Compound, Symmetry, Case, Method, Remark, Result, observed
Y2SbP, P4/mmm, -, PBEsol, -, crystallographic density Dx 5.396 g/cm^3; mean NN distance 2.939 Å; average distance d_avg from Sb to the 6 nearest atoms 2.941 Å; average distance d_avg from P to the 6 nearest atoms 2.941 Å, -
W2PbBaO8, I-4, -, PBEsol, -, E_form -2.32 eV per atom, -
YKO2, R-3m, in the KLaO2 lattice, PBEsol, -, B0 43 GPa, -
δ-AuSn, P63/mmc, at 2 GPa, PBEsol, -, volume strain εV -2.078 %, -
niobium carbide, P-6m2, -, PBEsol, -, crystallographic density Dx 7.683 g/cm^3; mean NN distance 2.257 Å; length of lattice vector a 3.028 Å; c-axis lattice parameter 2.855 Å; average distance from the C site to its 6 nearest neighbors 2.257 Å, NbC (Fm-3m): density 7.8 g/cm³ (298 K)
rock-salt cesium fluoride, -, (001)-plane biaxial strain: -2%, GLLB-SC, -, directionally averaged hole effective mass (harmonic mean) 1.568 m0, -
WNb3, Fm-3m, -, PET-OMAD-S (machine-learned potential), -, S-wave velocity of the polycrystalline material 1.747 km/s; Debye temperature (elastic) 229.2 K, -
WTiN, P4/nmm, -, PBEsol, -, volume per atom 11.7 Å³/atom, -
L10 ZnPt, -, -, PBEsol, -, density of states within about 0.2 eV of the Fermi energy 0.218 states/eV per atom; average vF 11.38 10⁵ m/s; arithmetic mean of the Voigt and Reuss shear moduli 74.14 GPa; Hill-averaged Young's modulus 198.4 GPa; C11 337.7 GPa; C12 114.0 GPa, -
NiCuAl, P3m1, -, PBEsol, -, volume per atom 12.0 Å³/atom, -
SiSn, Imm2, -, PET-OMAD-S (machine-learned potential), -, volume per atom 28.3 Å³/atom, -
CaSn, Cmcm, on the lattice of BaSn, LDA, -, density of states within about 0.2 eV of the Fermi energy 0.530 states/eV per atom; average vF 3.795 10⁵ m/s, -
In, I4/mmm, at 1.5 GPa, PET-OMAD-S (machine-learned potential), doubtful, volume per atom 24.8 Å³/atom, In (I4/mmm) at ambient pressure: volume 26.02 Å³/atom (diffraction)
aluminum antimonide, -, +0.75% uniaxial deformation along [111], PBEsol, -, B0 53 GPa, unstrained AlSb (F-43m): bulk modulus 58.17 GPa
zinc-blende beryllium telluride, -, -, PBE, -, directionally averaged hole effective mass (harmonic mean) 0.284 m0, -
body-centered cubic vanadium, -, at p = 16 GPa, PBEsol, doubtful, EPC constant λ 1.437, "V (Im-3m) at ambient pressure: electron–phonon coupling constant 0.6 (empirical, from tunnelling or Tc measurements)"
AlB2N2P, I-4m2, -2.4% uniaxial deformation along [100], LDA, -, directionally averaged hole effective mass (harmonic mean) 0.336 m0; strain energy 7.676 meV per atom; stress along the uniaxial loading direction (positive for tension) -11.24 GPa, -
zinc germanium nitride, R-3m, "(0001) biaxial strain, ε∥ = +2.4%, ε⊥ = 0", mBJ, -, calculated smallest direct gap 2.128 eV, "unstrained ZnGeN2 (Pna21): band gap 3.2 eV (powder, diffuse reflectance at room temperature)"
GaScN2, R-3m, at p = 4 GPa, HSE03, -, calculated smallest direct gap 4.020 eV, -
potassium dichloroiodate, R-3m, -, PET-OMat-S (machine-learned potential), without LO-TO splitting, highest optical phonon frequency at Γ 239 cm-1, -
NbTi3H8, Pm-3m, -, PBEsol, -, B0 160 GPa, -
ruthenium dioxide, P4_2/mnm, -, r2SCAN, -, resistivity ρ at 300 K 32.6 μΩ-cm, "resistivity 35.2 μΩ cm (rutile, 300 K)"
B1 rubidium fluoride, -, at p = 2 GPa, PBEsol, -, CBM effective mass 0.45 m0, -
zinc-blende SiGe, -, "(001) biaxial strain, ε∥ = -2.4%, ε⊥ = 0", PBE, without LO-TO splitting, highest optical phonon frequency at Γ 420 cm-1, "Si0.5Ge0.5 (diamond-type random alloy, Fd-3m): highest zone-centre phonon 490 cm⁻¹ (film, 300 K, Raman scattering)"
AuInSn, P4/nmm, -, r2SCAN, -, density of states within about 0.2 eV of the Fermi energy 0.363 states/eV per atom, -
ZnO, F-43m, +0.75% biaxial strain in the (001) plane, optB88-vdW, -, strain energy 0.278 meV per atom; mean in-plane stress (negative in compression) 0.468 GPa, -
antifluorite sodium selenide, -, at p = 2 GPa, PBEsol, -, arithmetic mean of the Voigt and Reuss shear moduli 16.04 GPa; Hill-averaged Young's modulus 41.58 GPa; C11 54.91 GPa; C12 23.51 GPa; C44 16.27 GPa, -
rock-salt calcium sulfide, Fm-3m, -, PBEsol+D3(BJ), -, directionally averaged hole effective mass (harmonic mean) 0.446 m0, -
Al2ScN3, P3m1, +1% uniaxial deformation along [0001], MACE-MPA-0 (machine-learned potential), -, strain energy 0.905 meV per atom; stress along the uniaxial loading direction (positive for tension) 2.418 GPa, -
SnSi3, P3m1, "-2.4% biaxial strain in the (0001) plane, other dimensions held", PET-OMat-S (machine-learned potential), -, strain energy 14.95 meV per atom; mean in-plane stress (negative in compression) -4.385 GPa, -
breithauptite (nickel antimonide), P6_3/mmc, at p = 20 GPa, r2SCAN, -, volume per atom 15.2 Å³/atom, NiSb (P63/mmc) at ambient pressure: volume 17.28 Å³/atom (diffraction)
Al2PSb, P-4m2, -, PBE, -, directionally averaged hole effective mass (harmonic mean) 0.233 m0, -